DFT results

At the r2SCAN+D3(BJ) level, Bi (Im-3m) shows a theoretical band gap of 0.00 eV. Measurements on Bi (phase not stated) find a band gap of 0.8 eV (monolayer, planar honeycomb bonded to SiC(0001), topologically nontrivial gap).

According to DFT (PBE), alpha′-Ag3In (Pm-3m) (+3% uniaxial strain along [001]) (remark: doubtful: the k-mesh, or the interpolation on it, may be too coarse) has a volume of 19.0 Å³/atom. In experiments on unstrained Ag3In (Pm-3m), the volume is 17.79 Å³/atom (diffraction).

At the DFT (PBEsol) level, t-zirconium oxide (uniaxial [110] strain of +1%) (remark: doubtful) shows a hole mass (harmonic mean over directions) of 1.481 m_e.

According to DFT (PBEsol), PbCd2S3 (#65) (lattice fixed to that of BaCd2S3) has a mean distance to the nearest neighbour of 2.658 Å and a mean distance from the Pb site to its 8 nearest neighbours of 3.259 Å.

At the optB88-vdW level, Ti5Nb (#47) (+2.4% (010) biaxial strain) shows a volume of 17.3 Å³/atom.

According to PET-MAD-S 1.6+D3(BJ) (machine-learned potential), HgZnTe2 (P-4m2) (remark: without LO-TO splitting) has a highest zone-center phonon of 179 cm-1.

At the DFT (PBEsol) level, palladium diphosphide (#15) (remark: doubtful: the gap is so narrow that the bands may be inverted) shows a hole mass (harmonic mean over directions) of 0.887 m_e.

According to DFT (PBEsol), IrPtSi2 (Pmn21) (-1.5% uniaxial strain along [010]) has a volume of 14.4 Å³/atom.

According to DFT-LDA, smithsonite (zinc(II) carbonate) (#167) (pressure: 5 GPa) (remark: without LO-TO splitting) has a highest zone-center phonon of 1472 cm-1. Experimentally, ZnCO3 (R-3c) at ambient pressure has a highest zone-centre phonon of 1408 cm⁻¹ (powder, Raman).

According to DFT (PBEsol), Ruddlesden–Popper KLaTiO4 has a formation energy of -3.11 eV/atom.

At the DFT (PBE) level, antifluorite dicopper telluride shows a volume of 19.6 Å³/atom.

At the DFT (PBE) level, 2H-indium monoarsenide shows a volume of 29.4 Å³/atom. In experiments on InAs (F-43m), the volume is 27.79 Å³/atom (diffraction).

At the DFT (PBEsol) level, hcp Sc (P63/mmc) shows a volume of 23.7 Å³/atom. As measured, Sc (P63/mmc) has a volume of 24.81 Å³/atom (diffraction).

At the r2SCAN+rVV10 level, Hf3Ti5Si8 (#25) (remark: doubtful: it includes the strain energy of another functional's geometry) shows a formation energy of -0.51 eV/atom.

At the mBJ level, In3AlN4 (P-43m) (on the lattice of Ga3AlN4) shows a theoretical smallest direct gap of 2.296 eV.

According to DFT-LDA, WMoN2 (#51) has a density of states within about 0.2 eV of the Fermi level of 0.438 states/eV per atom.

According to r2SCAN meta-GGA, Sn3GeO8 (#65) has a lowest optical phonon at the zone centre (negative if imaginary) of 124.5 cm⁻¹.

According to DFT (PBEsol), sodium tetrafluoroaurate(III) (#140) (+2% biaxial strain parallel to (110), zero out-of-plane strain) has an energy relative to the unstrained cell of 3.065 meV/atom and a mean in-plane stress, positive in tension of 1.654 GPa.

According to r2SCAN meta-GGA, ZrWMo2N4 (#10) (uniaxial [010] strain of -1.5%) has a longest distance from Mo to its first shell of neighbours of 2.226 Å and a mean transverse strain of 0.402 %.

At the r2SCAN meta-GGA level, trimagnesium diphosphide (#224) shows a volume of 21.5 Å³/atom. Experiment gives it a volume of 20.75 Å³/atom (diffraction).

At the LDA+SOC level, Cs2NaAgF6 (#225) shows a density of states within about 0.2 eV of the Fermi level of 0.927 states/eV per atom.

At the WC level, MnCo2Pt3Ni2 (P4mm) shows a density of states within about 0.2 eV of the Fermi level of 1.389 states/eV per atom, a spin polarisation near the Fermi level of -18.32 % and a largest spin moment on one atom of 2.607 μB.

According to DFT (PBEsol), ScAlB2N4 (#6) (under uniaxial strain of -3% in the [001] direction, other dimensions fixed) has a theoretical band gap of 1.93 eV.

According to AM05, HfW2MoN4 (#164) (-1.5% (10-10) biaxial strain) has a density of states within about 0.2 eV of the Fermi level of 0.349 states/eV per atom.

At the DFT-LDA level, Pt2GePb (#31) shows a formation energy of -0.25 eV/atom.

At the rSCAN level, elemental silicon (#139) shows a density of states within about 0.2 eV of the Fermi level of 0.371 states/eV per atom, a mean Fermi velocity of 18.50 10⁵ m/s and an energy relative to the β-tin structure of 249.2 meV/atom.

According to r2SCAN meta-GGA, K2BiAsSnS6 (#143) has a lattice constant a of 6.829 Å, a lattice constant c of 7.386 Å, a density of 3.747 g/cm³, a mean distance to the nearest neighbour of 2.566 Å, a shortest distance from As to its first shell of neighbours of 2.299 Å and a longest distance from As to its first shell of neighbours of 2.299 Å.

At the DFT (PBEsol) level, CaV2O6 (C2/m) (-0.5% uniaxial strain along [001]) shows a volume of 14.5 Å³/atom.

According to r2SCAN meta-GGA, ZrTa2 (#227) has a lowest optical phonon at the zone centre (negative if imaginary) of -41.03 cm⁻¹.

At the DFT (PBEsol) level, Re3O4 (#166) (pressure: 9 GPa) shows a density of states within about 0.4 eV of the Fermi level of 0.438 states/eV per atom.

According to DFT (PBEsol), CdZnTe2 (#156) has a lowest optical phonon at the zone centre (negative if imaginary) of 30.84 cm⁻¹.

At the r2SCAN meta-GGA level, InGaSTe (Fmmm) (at 1 GPa) shows a lattice constant a of 6.911 Å, a lattice constant b of 10.87 Å, a lattice constant c of 11.42 Å, a density of 5.327 g/cm³ and a mean distance to the nearest neighbour of 2.776 Å.